DFT results

## Ca5Al2Bi6 (Pbam)
r²SCAN+rVV10 results
volume: 30.5 Å³/atom

## Sr<sub>2</sub>Ca<sub>2</sub>Bi<sub>2</sub>O (No. 139)
DFT (r2SCAN) results
volume: 28.7 Å³/atom

## BiSb3Te6 (R-3m), interstitial H
r²SCAN+rVV10, against HSE06's band edges results
depth of the deepest CTL from the closest band edge: 0.12 eV
depth of the donor charge transition level from the CBM: 0.12 eV
acceptor CTL w.r.t. VBM: 0.40 eV
E<sub>f</sub>(H_i⁺, E<sub>F</sub> = E<sub>VBM</sub>): 1.42 eV

## Mg<sub>3</sub>Mn<sub>4</sub>Si<sub>4</sub> (No. 71)
DFT (r2SCAN) results
incompressibility: 71 GPa

## Al<sub>17</sub>O<sub>21</sub>N<sub>3</sub> (No. 1), substitutional calcium impurity at the aluminum site
the study of a defect (r²SCAN, along one configuration coordinate) results
full width at half maximum of the defect emission at 300 K: 0.76 eV
total Huang-Rhys (HR) factor of the defect centre: 13.2

## In<sub>2</sub>TeS<sub>5</sub> (No. 1)
r²SCAN+rVV10 results
volume: 27.6 Å³/atom

## Y<sub>6</sub>Te<sub>5</sub>S (No. 12)
DFT (r2SCAN) results
G: 33 GPa
Young's modulus: 85 GPa

## AgTaWO6 (Ima2)
DFT (r2SCAN) results
incompressibility: 114 GPa

## YCoSn (Pnma)
DFT (r2SCAN) results
minimum anti-site pair energy: 1.51 eV

## U<sub>2</sub>ScNi<sub>9</sub> (No. 160), nonmagnetic calculation
DFT (r2SCAN) results
volume: 13.2 Å³/atom

## MgHgTe2 (I-42d), (102) surface
DFT (r2SCAN) results
specific surface energy: 0.26 J m⁻²

## Ni7MnTa16O48 (C2/m)
r²SCAN+U results
volume: 11.4 Å³/atom

## RbNaO (No. 129)
DFT (r2SCAN) results
magnetic moment: 0.00 Bohr magnetons per atom

## BaGe (No. 62)
r²SCAN+rVV10 results
volume: 32.0 Å³/atom
experiment: BaGe (Cmcm): volume = 32.45 Å³/atom (diffraction)

## LuHfRu<sub>2</sub> (No. 225)
DFT (r2SCAN) results
theoretical energy gap: 0.00 eV

## Ca<sub>3</sub>Al<sub>2</sub>As<sub>4</sub> (No. 15)
r²SCAN+rVV10 results
magnetic moment: 0.00 Bohr magnetons per atom

## Ca<sub>2</sub>RuO<sub>4</sub> (No. 61)
r²SCAN+rVV10 results
incompressibility: 151 GPa

## Pd<sub>5</sub>InAl<sub>2</sub> (No. 139)
DFT (r2SCAN) results
incompressibility: 159 GPa

## Sc<sub>3</sub>As<sub>2</sub>S (No. 71)
DFT (r2SCAN) results
ρ<sub>calc</sub>: 4.47 g/cc
energy relative to competing phases: -5 meV atom⁻¹
cohesive energy per atom: 5.26 eV per atom
density of states at the Fermi level: 0.28 per eV per atom

## Ga<sub>4</sub>As<sub>3</sub>P (No. 215), start: r²SCAN
G0W0 from r²SCAN results
lowest direct r2SCAN+G0W0 bandgap: 1.79 eV
minimum direct gap minus fundamental gap from G0W0 on top of r2SCAN: 0.00 eV
experiment: Ga4As3P (alloy, F-43m): band gap = 1.72 eV (film, photoluminescence)

## MgCdZn<sub>2</sub>Te<sub>4</sub> (No. 121)
r²SCAN+rVV10 results
ρ<sub>calc</sub>: 5.18 g/cc
energy relative to competing phases: 16 meV atom⁻¹
cohesive energy per atom: 2.69 eV per atom

## GaSeS (P21/c)
rev-vdW-DF2 results
ΔH<sub>f</sub>: -0.45 eV per atom

## PbNi(BO<sub>3</sub>)<sub>2</sub> (No. 148)
hybrid DFT (HSE06) results
theoretical energy gap: 3.12 eV

## Pb<sub>3</sub>GeSe<sub>4</sub> (No. 221)
r²SCAN+rVV10 results
incompressibility: 56 GPa